formula & symmetry & system & method & remark & result & measured \\
\hline
PdGe$_3$P$_2$ & P1 & - & r²SCAN & - & density of states within about 0.4 eV of the Fermi level 0.141 states/eV per atom & - \\
Ni$_3$CoVSi$_7$ & Amm2 & substitutional Ga on the Si site ($\mathrm{Ga_{Si}}$) (site 3 of 5), 1 in 14 & r²SCAN & - & density of states within about 0.4 eV of the Fermi level 0.260 states/eV per atom & - \\
YIr4Ga6 & I-42m & - & PBEsol & - & density of states within about 0.4 eV of the Fermi level 0.531 states/eV per atom; shear modulus (Hill average) 35.78 GPa; Young's modulus (Hill average) 99.50 GPa; elastic constant C11 188.8 GPa; elastic constant C12 138.3 GPa; elastic constant C13 120.9 GPa & - \\
CoIr$_3$La$_2$Si$_4$ & P$\bar{4}$m2 & - & GAM & - & density of states within about 0.4 eV of the Fermi level 0.537 states/eV per atom & - \\
ZnPd$_9$Zr$_2$ & P4/mmm & substitutional Ta on the Zr site ($\mathrm{Ta_{Zr}}$), 1 in 4 & PBEsol & - & density of states within about 0.4 eV of the Fermi level 0.453 states/eV per atom & - \\
MoRh$_2$O$_6$ & P4$_2$/mnm & neutral missing O atom ($\mathrm{v_{O}}$) (site 2 of 2), 36-atom cell & PBEsol & - & density of states within about 0.4 eV of the Fermi level 0.348 states/eV per atom & - \\
Hf2AuN & P63/mmc & - & r²SCAN+D3(BJ)-ATM+SOC & - & density of states within about 0.4 eV of the Fermi level 0.399 states/eV per atom & - \\
ordered Hf$_{0.5}$Zr$_{1.5}$N & Cmmm & - & BEEF-vdW & - & density of states within about 0.4 eV of the Fermi level 0.497 states/eV per atom & - \\
SnPt$_4$Sc$_5$ & P4/mmm & - & r²SCAN & - & density of states within about 0.4 eV of the Fermi level 0.606 states/eV per atom & - \\
Al$_4$ScY$_5$ & P4/mmm & neutral Y-on-Al antisite ($\mathrm{Y_{Al}}$) (site 2 of 2), 40-atom cell & LDA & - & density of states within about 0.4 eV of the Fermi level 0.815 states/eV per atom & - \\
Cu$_2$Ni$_2$Co$_3$ & R3m & substitutional Ir on the Co site ($\mathrm{Ir_{Co}}$) (next to 9 Co and 3 Ni), 8.33% Ir & EV93 & - & density of states within about 0.4 eV of the Fermi level 0.981 states/eV per atom; spin polarisation near the Fermi level -60.06 %; net spin moment of the cell 23.99 μB; largest spin moment on one atom 1.763 μB & - \\
Fe$_8$Ti$_3$Sc & R3m & substitutional Cu on the Fe site ($\mathrm{Cu_{Fe}}$) (site 1 of 4), 1 in 24 & PBEsol & doubtful & density of states within about 0.4 eV of the Fermi level 1.081 states/eV per atom; spin polarisation near the Fermi level -11.27 %; net spin moment of the cell 26.89 μB; largest spin moment on one atom 1.673 μB & - \\
ordered Cs$_{1.5}$Rb$_{0.5}$KBi & P3m1 & neutral missing K atom ($\mathrm{v_{K}}$) (9-fold site), 32-atom cell & BEEF-vdW & - & density of states within about 0.4 eV of the Fermi level 1.081 states/eV per atom & - \\
Ti2VC3 & I4/mmm & N substituting for C (next to 5 Ti and 1 V), 6.67% N & HISS & - & density of states within about 0.4 eV of the Fermi level 0.261 states/eV per atom & - \\
GaCuHf$_4$C$_2$ & P$\bar{6}$m2 & substitutional Ni on the Cu site ($\mathrm{Ni_{Cu}}$), 1 in 4 & r²SCAN+rVV10 & - & density of states within about 0.4 eV of the Fermi level 0.423 states/eV per atom & - \\
InCrHf$_2$ & P4/mmm & - & HSE06 & - & density of states within about 0.4 eV of the Fermi level 0.427 states/eV per atom & - \\
copper germanium telluride & Cm & - & r²SCAN & - & density of states within about 0.4 eV of the Fermi level 0.199 states/eV per atom; shear modulus (Hill average) 25.20 GPa; Young's modulus (Hill average) 65.64 GPa; Poisson's ratio (Hill average) 0.302; longitudinal speed of sound in a polycrystal 3.847 km/s; transverse speed of sound in a polycrystal 2.047 km/s & - \\
ZnIr$_2$Zr & Fm$\bar{3}$m & substitutional Au on the Ir site ($\mathrm{Au_{Ir}}$), 1 in 16 & mBEEF & - & density of states within about 0.4 eV of the Fermi level 0.341 states/eV per atom & - \\
NiAg4Al5 & Pm & In substituting for Al (site 1 of 5), 1 in 20 & r²SCAN & - & density of states within about 0.4 eV of the Fermi level 0.266 states/eV per atom & - \\
manganese distannide & I4/mcm & - & HSE06 & - & density of states within about 0.4 eV of the Fermi level 0.449 states/eV per atom; spin polarisation near the Fermi level -20.26 %; largest spin moment on one atom 4.286 μB & ordered moment = 2.33 μB (for Mn) \\
C15 Co$_2$Ti & Fd$\bar{3}$m & substitutional Mo on the Co site ($\mathrm{Mo_{Co}}$), 1 in 16 & HSE06 & - & density of states within about 0.4 eV of the Fermi level 0.819 states/eV per atom & - \\
Bi$_2$PtSc$_6$ & P31m & neutral missing Bi atom ($\mathrm{v_{Bi}}$), 27-atom cell & r²SCAN+SOC & - & density of states within about 0.4 eV of the Fermi level 1.122 states/eV per atom & - \\
GaTi$_4$C$_2$S & P$\bar{6}$m2 & substitutional Zn on the Ga site ($\mathrm{Zn_{Ga}}$), 1 in 4 & TASK & - & density of states within about 0.4 eV of the Fermi level 0.334 states/eV per atom & - \\
CoMnB$_2$ & Pmc2$_1$ & - & HSE06 & - & density of states within about 0.4 eV of the Fermi level 0.210 states/eV per atom; spin polarisation near the Fermi level 13.60 %; largest spin moment on one atom 3.067 μB & - \\
SnIn$_2$Pd$_4$Ca & R$\bar{3}$m & substitutional Ge on the Sn site ($\mathrm{Ge_{Sn}}$), 25% Ge & LDA & - & density of states within about 0.4 eV of the Fermi level 0.379 states/eV per atom & - \\
SnGe7 & R3 & neutral Ge vacancy (site 2 of 3), 32-atom cell & LDA & - & density of states within about 0.4 eV of the Fermi level 0.283 states/eV per atom & - \\
BiSnBa$_2$O$_6$ & Fm$\bar{3}$m & - & TPSS & - & density of states within about 0.4 eV of the Fermi level 0.111 states/eV per atom & - \\
Hf8CN4 & R-3m & O substituting for N (site 2 of 2), 1 in 8 & r²SCAN & - & density of states within about 0.4 eV of the Fermi level 0.430 states/eV per atom & - \\
Ti$_3$VC$_3$N & R3m & substitutional O on the N site ($\mathrm{O_{N}}$), 1 in 4 & HSE06 & - & density of states within about 0.4 eV of the Fermi level 0.264 states/eV per atom & - \\
Zr$_2$Hf$_5$C$_7$ & I4/mmm & substitutional N on the C site ($\mathrm{N_{C}}$) (next to 2 Hf and 4 Zr), 7.14% N & BEEF-vdW & - & density of states within about 0.4 eV of the Fermi level 0.143 states/eV per atom & - \\
BiAg$_3$Te$_4$ & C2/m & substitutional S on the Te site ($\mathrm{S_{Te}}$) (next to 4 Ag and 2 Bi), 1 in 12 & PBEsol & - & density of states within about 0.4 eV of the Fermi level 0.431 states/eV per atom & - \\
Zn$_3$PtY$_2$ & Pmm2 & substitutional Al on the Zn site ($\mathrm{Al_{Zn}}$) (next to 2 Pt and 1 Zn), 1 in 24 & HSE06 & - & density of states within about 0.4 eV of the Fermi level 0.522 states/eV per atom & - \\